First-principles data

We ran PBE0 on NiHfGe (No. 216) and found that its calculated smallest direct gap is 2.356 eV.
When ilmenite-type magnesium metagermanate (No. 148) is calculated with r²SCAN, the calculated smallest direct gap is 4.870 eV. Measurements on MgGeO3 (Pbca) find an optical gap of 5.68 eV (polycrystal, 295 K, diffuse reflectance).
We ran GW (G₀W₀@PBE) on delafossite copper indium oxide and found that its calculated smallest direct gap is 1.908 eV.
When wurtzite boron phosphide (No. 186) ((11-20) plane strained biaxially by +2.4%, remaining dimensions unchanged) is calculated with GFN1-xTB (tight binding), the calculated smallest direct gap is 2.242 eV. Measurements on BP (F-43m) find a smallest direct gap of 4.25 eV (film, photo- and electroreflectance).
We ran HSE06 on fluorite calcium fluoride (-1% isotropic strain within the (001) plane) and found that its calculated smallest direct gap is 9.812 eV. As measured, unstrained CaF2 (fluorite, Fm-3m) has a smallest direct gap of 11.7 eV (single crystal, Γ15-Γ1 interband transition, above exciton peak, reflection spectra).
We ran PBE0@PBE on BeZnSe2 (R3m) (+1% biaxial strain in the (0001) plane) and found that its calculated smallest direct gap is 4.105 eV.
We ran PBE on ordered Ga0.25Al0.75N (No. 121) and found that its calculated smallest direct gap is 3.315 eV. In the lab, Ga0.25Al0.75N (alloy, wurtzite, P63mc) shows a band gap of 5.25 eV (film, 300 K, deep-UV photoluminescence).
When NaCl-type cesium hydride is calculated with HSE06@PBE, the calculated smallest direct gap is 3.124 eV. When CsH (Fm-3m) is measured, the band gap is 4.4 eV (at zero pressure).
When antifluorite lithium selenide (+1.6% [001] uniaxial strain, lateral dimensions fixed) is calculated with HSE06@PBE, the calculated smallest direct gap is 4.324 eV.
When ordered Sc0.5Al0.5N (No. 115) is calculated with PBE0, the calculated smallest direct gap is 4.998 eV.
When O3-sodium cobalt oxide (+1% isotropic strain within the (0001) plane) is calculated with PBEsol, the calculated smallest direct gap is 0.901 eV.
When PtK2C2 (No. 164) is calculated with PBEsol, the calculated smallest direct gap is 0.900 eV.
When Mg2CaAs2 (No. 164) is calculated with HSE06@PBE, the calculated smallest direct gap is 2.410 eV.
We ran revPBE+D3(BJ) on zinc telluride (ZnTe) (-3.6% isotropic strain within the (001) plane) and found that its calculated smallest direct gap is 1.429 eV. Experimentally, unstrained ZnTe (F-43m) has a band gap of 2.39 eV (2 K).
We ran LAK on rhombohedral potassium niobate (No. 160) (-2.25% isotropic strain within the (0001) plane) and found that its calculated smallest direct gap is 3.994 eV.
When ordered In0.5Al0.5P (No. 156) is calculated with PBEsol, the calculated smallest direct gap is 1.553 eV. Measurements on In0.5Al0.5P (alloy, F-43m) find a smallest direct gap of 2.61 eV (film, 6e+17 carriers per cm³, p-type cladding layer in laser structure, photoreflectance).